Formula & Space group & Case & Method & Result & expt. \\
\hline
ramsdellite TiO2 & Pnma & - & DFT-HSE06 & volume 11.4 Å³/atom & volume 11.43 Å³/atom (diffraction) \\
Cl$_{6}$KOs & F$\bar{4}$3m & - & DFT-HSE06 & calculated least direct gap 2.05 eV & - \\
GaMn$_{2}$Ni$_{4}$Sn & P4/mmm & - & DFT-r2SCAN & volume 12.8 Å³/atom & - \\
Ca$_{3}$CoFe$_{8}$O$_{16}$ & R3m & - & DFT-r2SCAN & net moment 0.00 μB/atom & - \\
BaI$_{2}$O$_{6}$ & Fdd2 & - & DFT-PBE & density 4.46 g/cm³; energy above competing phases 20 meV/atom; cohesive energy 3.61 eV/atom & BaI2O6 (C2/c): density 5.23 g/cm³ (293 K) \\
Ce$_{3}$Np$_{2}$O$_{10}$ & R$\bar{3}$m & - & DFT-r2SCAN & energy of formation -3.71 eV/atom & - \\
zircon GeO$_{4}$Th & - & - & DFT-r2SCAN & shear modulus 56 GPa; Young's modulus 152 GPa & - \\
Si$_{4}$U$_{2}$W$_{3}$ & P2$_{1}$/c & - & DFT-r2SCAN & net moment 0.49 μB/atom & - \\
Cs2ZrI4Cl2 & I4/mmm & - & r²SCAN+rVV10 & net moment 0.00 μB/atom & - \\
InNa$_{5}$S$_{4}$ & Pmn2$_{1}$ & - & DFT-r2SCAN & energy of formation -1.21 eV/atom & - \\
MgCN$_{3}$H$_{3}$ & P6$_{3}$/m & - & DFT-r2SCAN & net moment 0.00 μB/atom & - \\
Th(PO4)I & Cmcm & - & r²SCAN+rVV10 & net moment 0.00 μB/atom & - \\
I$_{6}$K$_{2}$SnSr & C2 & - & DFT-r2SCAN & energy of formation -1.41 eV/atom & - \\
B$_{2}$C$_{2}$Mo$_{3}$Ru$_{2}$ & R3m & - & DFT-r2SCAN & energy of formation -0.12 eV/atom & - \\
Li2MnO2 & P-3m1 & compare: mixture & DFT-PBE & volume in PBE 9.33 Å³ per atom; formation energy in PBE -1.595 eV per atom; largest moment on an atom in PBE 4.11 μB & volume 9.38 Å³/atom (diffraction) \\
BiO$_{4}$P & P4/nbm & - & DFT-r2SCAN & energy of formation -1.98 eV/atom & BiO4P (monoclinic, P21/c): formation enthalpy -1173 kJ/mol \\
orthorhombic CoMoOs2 & Cmcm, #63 & - & DFT-r2SCAN & energy of formation 0.00 eV/atom & - \\
LiInS2 & Pna21 & - & DFT-HSE06 & calculated least direct gap 3.32 eV & band gap 3.56 eV (298 K) \\
LiGaS2 & I-42d & - & DFT-r2SCAN & volume 20.0 Å³/atom & LiGaS2 (Pna21): volume 19.90 Å³/atom (diffraction) \\
CdCsI$_{3}$ & P$\bar{1}$ & - & r²SCAN+rVV10 & energy of formation -1.14 eV/atom & - \\
SrLaTcN4 & P21/c & - & r²SCAN+rVV10 & net moment 0.00 μB/atom & - \\
Co$_{2}$FeLiS$_{4}$ & Pc & - & DFT-r2SCAN & density 3.41 g/cm³; energy above competing phases 18 meV/atom; cohesive energy 4.15 eV/atom & - \\
N$_{2}$VW & P6$_{3}$/mmc & - & DFT-r2SCAN & density 11.25 g/cm³; energy above competing phases 26 meV/atom; cohesive energy 6.44 eV/atom; states at Fermi level 0.13 per eV per atom & - \\
C$_{3}$H$_{2}$N$_{2}$Cl$_{12}$ & P1 & - & r²SCAN+D4 & energy above competing phases 133 meV/atom & - \\